Simulation summary

compound  symmetry  system  functional  volume [Å³ per atom]  experimental value
Ta  P2/m  no spin  DFT-r2SCAN  18.2  Ta (P-421m): volume = 18.41 Å³/atom (diffraction)
Er20Ru5RhPt54  I4  -  DFT-r2SCAN  16.7  -
Mg15 O32 Sc1 Si7 Y1  Cm  -  r2SCAN0  9.7  -
CdAl2SiAs4  P-42m  -  r2SCAN+rVV10  23.2  -
Al3 Be3 Ir5 Os3 Sn5 Ta8  R3m  -  DFT-r2SCAN  17.3  -
Ti3Nb2N6  P-3m1  -  DFT-r2SCAN  9.9  -
CsNbSe2  P-6m2  -  r2SCAN+rVV10  25.0  -
Li1 O7 Rb4 Sn2 V1  R3m  -  r2SCAN+rVV10  20.9  -
Al1 Ge1 Hf1 Zn1  Pmmm  -  DFT-r2SCAN  16.6  -
Fe3 Pt1  P4/mmm  -  DFT-r2SCAN  12.9  Fe3 Pt1 (Pm-3m): volume = 14.49 Å³/atom (diffraction)
O12 Sc7 Y1  C2/c  -  DFT-HSE06  12.2  -
Ca3 O6 Te1  Ia-3  no spin  r2SCAN+rVV10  13.8  -